| Crystal | Space group | System | Functional | Result | experiment |
|---|---|---|---|---|---|
| GeRb₃Se₃ | C2/m | - | r²SCAN+rVV10 | V/N 34.0 A^3/atom | - |
| Cs₂SnAs₂ (cesium tin arsenide) | Ibam | - | the RPA on the volume (on PBEsol's orbitals) | V_RPA 39.55 A^3/atom | volume 39.40 Å³/atom (diffraction) |
| BaLaBiMnO6 | P21 | - | r²SCAN+U | E_form -2.51 eV per atom | - |
| Cl₂Cu₃O₈PbV₂ | Ibam | - | r²SCAN | largest altermagnetic splitting between spin-up and spin-down bands 0.16 eV; mean altermagnetic band splitting 0.023 eV; stabilization energy of the best altermagnetic state over the best non-altermagnetic state -0.1 meV per magnetic atom | - |
| Sr-Ag-Zn compound SrAg₂Zn₂ | I4/mmm | - | r²SCAN | minimum plasma frequency over all directions 5.63 eV; ωp (maximum over directions) 5.92 eV; RMS Fermi velocity vF,rms 8.08 10⁵ m/s; ρ0λ 12.6 10⁻¹⁶ Ω m²; ρλ figure of merit along the optimum axis 11.9 10⁻¹⁶ Ω m²; resistivity × electron MFP, worst axis 14.3 10⁻¹⁶ Ω m² | - |
| Li3AlS3 | P21 | - | r²SCAN+rVV10 | E_form -1.43 eV per atom | - |
| TlMoF₄ (thallium molybdenum fluoride) | C2/c | - | r²SCAN+U | mass density 6.32 g/cm³; formation energy with respect to competing phases -13 meV/atom | - |
| Tl2MgSc4S8 | P2/m | - | r²SCAN+rVV10 | mass density 4.47 g/cm³; formation energy with respect to competing phases 15 meV/atom; atomisation energy per atom 5.01 eV per atom | - |
| CuScS2 | P3m1 | - | HSE | calculated energy gap 1.85 eV | band gap 1.8 eV (optical absorption) |
| PdIn | P213 | - | r²SCAN | mass density 10.28 g/cm³; formation energy with respect to competing phases 0 meV/atom; atomisation energy per atom 3.82 eV per atom; D(EF) 0.32 per eV per atom | - |
| Cs2CdSn | Cmcm | - | r²SCAN+rVV10 | E_form -0.31 eV per atom | - |
| CaFePH | P4/nmm | - | r²SCAN | mass density 3.61 g/cm³; formation energy with respect to competing phases -26 meV/atom; atomisation energy per atom 3.91 eV per atom; D(EF) 0.05 per eV per atom | - |
| SrSnN₂ (strontium tin nitride) | I4̄2d | - | PBE0 | net spin moment 0.00 Bohr magnetons per atom | - |
| Ag₂Pd₃O₈ (silver palladium oxide) | C2/m | - | r²SCAN | mass density 6.81 g/cm³; atomisation energy per atom 3.48 eV per atom; D(EF) 0.376 per eV per atom | - |
| ordered Li₂Zr₀.₅Ti₀.₅N₂ | Pmm2 | - | HSE | net spin moment 0.00 Bohr magnetons per atom | - |
| Ir-Au-Zn compound IrAu₄Zn₅ | P2/m | - | r²SCAN | shear modulus G 22 GPa; elastic modulus 64 GPa | - |
| La₂Rh₂Cl (lanthanum rhodium chloride) | P6̄m2 | - | r²SCAN+rVV10 | E_form -1.22 eV per atom | - |
| ordered Rb₀.₅K₂.₅OCl | Amm2 | - | HSE | calculated energy gap 2.32 eV | - |
| K₂PdH₆ (potassium palladium hydride) | Fm3̄m | - | r²SCAN | net spin moment 0.00 Bohr magnetons per atom | - |
| Li₂CuF₄ (lithium copper fluoride) | P2₁/c | - | r²SCAN | E_form -2.56 eV per atom | - |
| ScTiGe₂ (scandium titanium germanide) | Amm2 | - | r²SCAN | net spin moment 0.00 Bohr magnetons per atom | - |
| Ta₄VB₄ (tantalum vanadium boride) | Cmmm | - | GGA-PBE | V/N 11.6 A^3/atom | - |
| Ra2MgMoO6 | R-3m | - | r²SCAN+rVV10 | V/N 14.4 A^3/atom | - |
| SrCa₃MnO₅ (strontium calcium manganese oxide) | Cm | - | r²SCAN+U | calculated energy gap 2.88 eV | - |
| Nb2MoAu2 | I4/mmm | - | r²SCAN | mass density 13.09 g/cm³; formation energy with respect to competing phases -37 meV/atom; atomisation energy per atom 5.25 eV per atom; D(EF) 0.53 per eV per atom | - |
| Fe₁₂ZnN₄ (iron zinc nitride) | Im3̄ | double counting: fixed, kelvin: 600 | PBEsol+DMFT at 600 K with a fixed double counting, paramagnetic | paramagnetic DMFT band gap 0.0 eV; DMFT mass enhancement 4.6; electronic specific heat coefficient γ per formula unit from dynamical mean-field theory 452.4 mJ/(mol K²); local magnetic moment at long times in dynamical mean-field theory 1.8 μB; equal-time local moment from DMFT 2.40 μB | - |
| Ce₂AlCrO₆ (cerium aluminum chromium oxide) | Fm3̄m | - | r²SCAN | calculated minimum direct band gap 0.81 eV | - |
| LiPdRhI6 | Fdd2 | - | HSE | calculated energy gap 1.18 eV | - |
| cubic perovskite BaO₃Pb | - | - | GGA-PBE | E_form -1.65 eV per atom | - |
| CsAg₂GaF₆ (cesium silver gallium fluoride) | R3 | - | r²SCAN+rVV10 | bulk modulus K 53 GPa | - |
| CsCuHg₂Se₃ (cesium copper mercury selenide) | Ama2 | - | r²SCAN+rVV10 | E_form -0.53 eV per atom | - |
| AgReO₄ (silver rhenium oxide) | I4̄2m | - | HSE | calculated energy gap 3.25 eV | - |